Simulation summary

2H-SnS₂, 2D sheet, 3-layer slab by HSE06@PBE -> computed energy gap 2.25 eV [experiment: SnS2 (P-3m1): band gap 2.27 eV (monolayer)]
Cu2O in Pn-3m, (111) surface, 10.0 Å film by HSE -> computed energy gap 1.85 eV [experiment: bulk Cu2O (Pn-3m): band gap 2.1 eV (298 K)]
monoclinic LaLuS₃ in P2₁/m, (1 0 0) surface, 13.7 Å slab by PBE+D3(BJ) -> computed energy gap 2.15 eV
monoclinic CrAsSe₄ in P2/m, 2D sheet, 2-layer slab by rev-vdW-DF2 -> computed energy gap 0.00 eV
stishovite (SiO2) in P42/mnm, (001) surface, 6.7 Å film by HSE06@PBE -> computed energy gap 4.39 eV [experiment: bulk SiO2 (P42/mnm): optical gap 8.75 eV (single crystal, 290 K, optical absorption threshold)]
trigonal In₃As₂Sb in P3m1, (112̄0) surface, 8.8 Å slab by PBE+D3 -> computed energy gap 0.81 eV
trigonal GaSc₂N₃ in P3̄m1, (101̄0) surface, 8.2 Å slab by GLLB-SC -> computed energy gap 2.22 eV
beta-Si3N4 in P63/m by RPBE -> computed energy gap 4.36 eV [experiment: Si3N4 (amorphous): band gap 5.0 eV (approximate value)]
monoclinic Ga₂Ge₂O₇ in C2/c by HSE06@PBE -> computed energy gap 4.29 eV
VW3 in Cmmm, (010) surface, 4.4 Å film by DFT-LDA -> computed energy gap 0.00 eV
trigonal HfTi₂N₃ in P3̄m1, (101̄0) surface, 5.3 Å slab by DFT-LDA -> computed energy gap 0.00 eV
Si₄H, 2D sheet, chlorine replacing the outermost hydrogen by GGA-PBEsol -> computed energy gap 0.72 eV